Calculations on wurtzite MgTe (P63mc) (-1% biaxial strain in the (11-20) plane) with SCAN yield a computed E_g of 3.10 eV. In experiments on unstrained MgTe (β, wurtzite, P63mc), the band gap is 3.49 eV (direct).

Calculations on VO₂(R) ((001) biaxial strain, ε_∥ = +2%, ε_⊥ = 0) with DFT-PBEsol yield a DOS within ~0.2 eV of E_F of 0.541 states/eV per atom, a spin polarisation in the vicinity of the Fermi level of 84.62 %, a maximum spin magnetic moment on a single atom of 1.024 Bohr magnetons and an average of the two in-plane principal stresses (tension taken as positive) of 9.988 GPa.

Calculations on In₆AlN₇ (C2/m) with r2SCAN+rVV10 yield an E_form of -0.15 eV/atom.

With DFT-PBE, we obtain for InBr (Cmcm) a computed min. direct gap of 1.344 eV. Measurements on InBr (Cmcm) find a smallest direct gap of 2.33 eV (2 K, polarised reflection).

With DFT-r2SCAN, we obtain for SnGe₂SiO₈ (P2/m) an electron band mass of 0.28 m₀.

With EAM (force field), we obtain for hcp Ag ((0001) biaxial strain, ε_∥ = +1.5%, ε_⊥ = 0) a lowest zone-center optical phonon frequency (negative if imaginary) of 76.89 cm⁻¹.

With LAK, we obtain for Sc₂GaAlO₆ (Cm) an electron band mass of 1.63 m₀.

With DFT-PBEsol, we obtain for MnCoB₂ (P2₁/m) a V/N of 7.9 A^3/atom.

Calculations on Ga₇N₂P₃As₂ (Cm) with GFN1-xTB (tight binding) yield a lowest zone-center optical phonon frequency (negative if imaginary) of 56.85 cm⁻¹.

With PET-MAD-S 1.6+D3(BJ) (machine-learned potential), we obtain for LiNbO3-type LiTaO₃ a lowest zone-center optical phonon frequency (negative if imaginary) of 146.4 cm⁻¹.

Calculations on an ultrathin sheet of ZnS with LAK yield an EA of 3.00 eV.

With DFT-PBEsol, we obtain for Ga₄Br₇ (R3̄m) a computed E_g of 1.87 eV.